formula; space group; system; method; remark; result; experiment
Zn3Cd2SSe4; R3m; -; GGA-PBEsol; -; computed Eg (direct) 0.761 eV; -
GeCu2O4; C2/c; +1.2% uniaxial deformation along [100]; HSE; -; "computed Eg (direct) 3.767 eV; maximum site-projected spin moment 0.764 μ_B; E(ε) − E(0) 1.308 meV atom⁻¹; tension-positive uniaxial stress 3.236 GPa"; unstrained GeCu2O4 (I41/amd): ordered moment = 0.89 μB (for Cu, 2 K, neutron powder diffraction)
PtRb2Se2; Immm; (100) plane strained biaxially by +3.6%; SOGGA; -; computed Eg (direct) 1.509 eV; -
Ga6Se5S; P3m1; external pressure of 3 GPa; r2SCAN+D3(BJ)-ATM; -; computed Eg (direct) 1.477 eV; -
Li2NaP; Fm-3m; -; HSE; -; computed Eg (direct) 3.259 eV; -
HgMg2O3; C2/c; -; HSEsol; -; computed Eg (direct) 0.982 eV; -
rock-salt MgO; -; +2% axial strain along [001] at fixed cross-section; WC; -; computed Eg (direct) 4.365 eV; unstrained MgO (Fm-3m): band gap = 7.8 eV
GaIn5P5As; P3m1; (11-20) plane strained biaxially by -1%; r2SCAN+SOC; -; computed Eg (direct) 0.474 eV; -
PbAg2BeSe4; I-4; -; HISS+SOC; -; "computed Eg (direct) 1.097 eV; orientationally averaged effective hole mass (harmonic average) 0.293 m_e"; -
ZrRb2Cl2I4; C2/m; (001) plane strained biaxially by +0.5%; HSE; -; "computed Eg (direct) 3.003 eV; E(ε) − E(0) 0.205 meV atom⁻¹; direction-averaged in-plane stress σip (positive for tension) 0.085 GPa"; -
Ga2SeSTe; Cc; -; r²SCAN; -; computed Eg (direct) 2.355 eV; -
Ba2HgGe; Fm-3m; -; HSE; doubtful; computed Eg (direct) 0.429 eV; -
LaGeN2F; Cmcm; -; evGW0@r2SCAN; -; computed Eg (direct) 3.010 eV; -
GeBi2Te4; R-3m; -3.6% axial strain along [1-100] at fixed cross-section; r2SCAN+SOC; doubtful: the gap is so narrow that the bands may be crossed or inverted; computed Eg (direct) 0.041 eV; unstrained GeBi2Te4 (R-3m): band gap = 0.18 eV
IrPTe; P213; lattice parameters set to IrAsTe values; SOGGA11; -; computed Eg (direct) 1.429 eV; -
TlRb2NaF6; R-3; (0001) plane strained biaxially by -2.25%; optB88-vdW; -; computed Eg (direct) 3.798 eV; -
MgAgAs-type PtTiGe; -; -; LAK; -; computed Eg (direct) 2.014 eV; -
Al2TlIn2Sb5; Imm2; external pressure of 3 GPa; HSE; -; computed Eg (direct) 0.848 eV; -
ZrSiO4; F-43m; -; r2SCAN0; -; computed Eg (direct) 7.447 eV; -
CdCuAgSiSe4; I-4; +3.6% uniaxial deformation along [110]; r²SCAN; -; computed Eg (direct) 0.505 eV; -
Rb2MgCl2Br2; I4/mmm; -; HISS; -; "computed Eg (direct) 6.357 eV; orientationally averaged effective hole mass (harmonic average) 1.881 m_e; VRH shear modulus G 10.21 GPa; E_VRH 26.26 GPa; elastic stiffness coefficient c11 41.09 GPa; elastic stiffness coefficient c12 13.67 GPa"; -
AlB2P3; P3m1; -; HLE16; -; computed Eg (direct) 1.862 eV; -
CsRbSn2O3; R-3m; -; r2SCAN+D3(BJ); -; computed Eg (direct) 1.339 eV; -
Zn2SeCl2; P-3m1; lattice parameters set to Zn2SCl2 values; HSE06+D3; -; computed Eg (direct) 2.490 eV; -